Calculated properties

HSE12s+SOC run on tantalum oxide Ta₆O in C2/m, No. 12 finished: density of states within about 0.2 eV of the Fermi level = 0.424 states/eV per atom
DFT (r2SCAN) run on Sr2Mg2Zn3AgSi4 in Cm (remark: doubtful: it includes the strain energy of another functional's geometry) finished: formation energy = -0.3 eV/atom
TASK run on K₂FCl in R3̄m, No. 166 (remark: doubtful) finished: hole mass (harmonic mean over directions) = 2.720 m_e
hybrid DFT (HSE06) run on In in R3̄m, No. 166 (remark: doubtful) finished: mean Fermi velocity = 13.78 10⁵ m/s
DFT (PBEsol) run on Ta-Al compound Ta₃Al in Cmcm, No. 63 finished: density of states within about 0.2 eV of the Fermi level = 0.519 states/eV per atom
MACE-MPA-0 (machine-learned potential) run on Lu-Ir-Au compound LuIr₄Au in F4̄3m, No. 216 (remark: without LO-TO splitting) finished: highest zone-center phonon = 206 cm-1
DFT-LDA run on hafnium tungsten carbide Hf₃WC₄ in Pm3̄m, No. 221 finished: theoretical band gap = 0.0 eV
evGW0@r2SCAN run on CsBrF₂ in Pnnm, No. 58, +1% biaxial strain in the (010) plane finished: theoretical band gap = 8.2 eV
DFT (r2SCAN) run on Sc4NbV3Si4 in I-42m finished: density of states within about 0.4 eV of the Fermi level = 0.609 states/eV per atom, spin polarisation near the Fermi level = 9.00 %, largest spin moment on one atom = 0.419 μB
DFT (r2SCAN) run on BaTeO3 in P21/m (remark: doubtful: two programs disagree under PBEsol) finished: lattice constant a = 4.623 Å, mean distance from the Te site to its 3 nearest neighbours = 1.871 Å [expt.: a = 4.633, b = 5.943, c = 7.104 Å (X-ray diffraction, on the paper's own axes)]
hybrid DFT (HSE06) run on Ta-Co-Ni compound TaCoNi in Imma, No. 74 finished: bulk modulus = 256 GPa
PET-MAD-S 1.6 (machine-learned potential) run on GaAl₄AsSb₄ in R3m, No. 160 (remark: without LO-TO splitting) finished: highest zone-center phonon = 358 cm-1
DFT (PBEsol) run on RbICl in Cm, No. 8 finished: volume = 43 Å³/atom
DFT-LDA run on Mg₂Zn₂HfSnO₈ in C2/m, No. 12 finished: electron effective mass = 0.30 m_e
vdW-DF2 run on SrCdOTe in P6₃mc, No. 186 finished: lowest optical phonon at the zone centre (negative if imaginary) = 35.60 cm⁻¹
hybrid DFT (HSE06) run on Mg₃Zn₂S₂SeTe₂ in Cm, No. 8 (remark: doubtful: it includes the strain energy of another functional's geometry) finished: energy of mixing from Zn5S2SeTe2 and Mg5S2SeTe2 in the Cm structure = 36.72 meV/atom